{"compound": "C11b tungsten disilicide", "system": "Ga_Si, 1 in 18", "method": "optB88-vdW", "density of states N(E) averaged over approximately EF ± 0.4 eV [states/eV per atom]": 0.170}
{"compound": "InP", "system": "(110) film, about 10 Å thick", "method": "DFT (PBEsol)", "a [Å]": 4.150, "lattice constant b [Å]": 5.869, "average nearest-neighbor distance [Å]": 2.526, "z_max − z_min of the atomic positions [Å]": 8.777}
{"compound": "HfZr7N8", "space_group": "C2/m", "system": "Pb_Zr (site 2 of 4), 1 in 14", "method": "r2SCAN meta-GGA", "a [Å]": 11.30, "lattice constant b [Å]": 6.542, "c [Å]": 5.658, "average nearest-neighbor distance at the 6-coordinate dopant site [Å]": 2.481, "atomic volume change ΔΩ/Ω0 [%]": 2.635}
{"compound": "In4Ga2P3As3", "space_group": "P1", "system": "neutral Vac_In (site 1 of 4), 24-atom cell", "method": "r2SCAN meta-GGA", "average outward displacement of the defect's nearest neighbors [Å]": -0.125, "greatest distance moved by any host atom [Å]": 0.472}
{"compound": "RbCu4S3", "space_group": "P4/mmm", "system": "neutral Cu_i, 32-atom cell, from the pure elements", "method": "DFT (PBE)", "energy of formation [eV]": 0.71}
{"compound": "GaS (gallium(II) sulfide)", "space_group": "P-6m2", "system": "nanosheet, 2 layers", "method": "HSE06@PBE", "calculated band-gap energy [eV]": 2.82, "experimental value": "GaS (beta-GaS, hexagonal layered, P63/mmc): band gap = 2.44 eV (few layers, 10.3 nm, spectroscopic imaging ellipsometry)"}
{"compound": "K3PtO2(100) surface", "space_group": "P42/mnm", "system": "12.5 Å film", "method": "rev-vdW-DF2", "density of states N(E) averaged over approximately EF ± 0.2 eV [states/eV per atom]": 1.462}
{"compound": "TiW", "space_group": "Cmmm", "system": "(100) surface, 9.4 Å film", "method": "DFT (PBE)", "remark": "doubtful: it includes the strain energy of another functional's geometry", "surface energy γ [J/m^2]": 2.66}
{"compound": "Co5Ge2Si3(100) surface", "space_group": "C2/m", "system": "12.0 Å film", "method": "DFT (PBEsol)", "surface energy γ [J/m^2]": 0.59}
{"compound": "α-cristobalite-like carbon dioxide", "method": "HSE03", "calculated maximum bandgap in the neighbourhood of the Fermi energy [eV]": 8.580, "calculated HOMO-LUMO energy gap ΔEHL [eV]": 8.580}
{"compound": "Th2SiGe(010) surface", "space_group": "Pmc21", "system": "5.9 Å film", "method": "r2SCAN meta-GGA", "surface energy γ [J/m^2]": 1.45}
{"compound": "B3N2P", "space_group": "Cm", "system": "Al_B (site 4 of 6), 1 in 18", "method": "DFT (PBE)", "calculated maximum bandgap in the neighbourhood of the Fermi energy [eV]": 0.801, "calculated HOMO-LUMO energy gap ΔEHL [eV]": 0.801}
{"compound": "Pd2GeSi(100) surface", "space_group": "Pmn21", "system": "5.2 Å film", "method": "revPBE", "density of states N(E) averaged over approximately EF ± 0.2 eV [states/eV per atom]": 0.388}
{"compound": "Al", "space_group": "Fm-3m", "method": "DFT (PBEsol)", "atomic volume [A^3/atom]": 16.2, "experimental value": "volume = 16.41 Å³/atom (diffraction)"}
{"compound": "Si3CGe2", "space_group": "I-4m2", "method": "DFT (PBE)", "atomic volume [A^3/atom]": 17.6}
{"compound": "Hg2STe", "space_group": "R3m", "system": "In substituting for Hg (next to 1 S and 3 Te), 1 in 14", "method": "DFT-LDA", "remark": "doubtful: it includes the strain energy of another functional's geometry", "substitution energy [eV]": -0.53}